compound  space group  case  functional  remark  result  lab value
BaHf4N6  C2/m  -  HSE06 hybrid DFT  -  calculated smallest direct band-gap energy Eg,dir 2.31 eV; calculated band gap in the presence of spin-orbit coupling 2.23 eV  -
LaAsO4  #88  -  HSE06 hybrid DFT  -  calculated smallest direct band-gap energy Eg,dir 6.26 eV; calculated band gap in the presence of spin-orbit coupling 6.25 eV  -
lead mercury sulfide PbHgS  #11  -  HSE06 hybrid DFT  -  calculated smallest direct band-gap energy Eg,dir 1.15 eV; calculated band gap in the presence of spin-orbit coupling 0.40 eV  -
AgBi3Ge6O18  P1  -  HSE06 hybrid DFT  -  calculated smallest direct band-gap energy Eg,dir 2.13 eV  -
cubic Dy2O3  -  spin-unpolarized  r2SCAN+U  4f levels left out  calculated smallest direct band-gap energy Eg,dir 4.52 eV  Dy2O3 (Ia-3): band gap = 4.9 eV (optical edge)
thallium praseodymium telluride TlPrTe4  #125  -  HSE06 hybrid DFT  4f levels left out  calculated smallest direct band-gap energy Eg,dir 1.63 eV; calculated band gap in the presence of spin-orbit coupling 0.56 eV  -
Ca2LuSbO6  R-3  -  HSE06 hybrid DFT  -  calculated smallest direct band-gap energy Eg,dir 5.85 eV  -
Ge3AsP2  #12  -  HSE06 hybrid DFT  -  calculated smallest direct band-gap energy Eg,dir 1.24 eV  -
CdMg2TeSe2  #36  -  HSE06 hybrid DFT  -  calculated smallest direct band-gap energy Eg,dir 2.78 eV; calculated band gap in the presence of spin-orbit coupling 2.59 eV  -
rubidium oxide Rb2O2  #71  -  HSE06 hybrid DFT  -  calculated smallest direct band-gap energy Eg,dir 3.47 eV  -
Mg5Te4S  #82  -  r2SCAN+rVV10  -  calculated smallest direct band-gap energy Eg,dir 3.04 eV  -
potassium silver oxide KAgO  #139  -  HSE06 hybrid DFT  -  calculated smallest direct band-gap energy Eg,dir 2.97 eV  -
Bi4GeSe7  P-3m1  -  HSE06 hybrid DFT  -  calculated smallest direct band-gap energy Eg,dir 0.86 eV; calculated band gap in the presence of spin-orbit coupling 0.23 eV  -
radium cobalt oxide RaCoO3  #12  -  r2SCAN meta-GGA  -  calculated smallest direct band-gap energy Eg,dir 0.22 eV  -
bismuth indium oxide BiInO4  #13  -  HSE06 hybrid DFT  -  calculated smallest direct band-gap energy Eg,dir 1.10 eV; calculated band gap in the presence of spin-orbit coupling 1.14 eV  -
cubic TiSrO3  -  -  HSE06 hybrid DFT  -  calculated smallest direct band-gap energy Eg,dir 3.73 eV  smallest direct gap = 3.74 eV (photoelectrolysis quantum efficiency)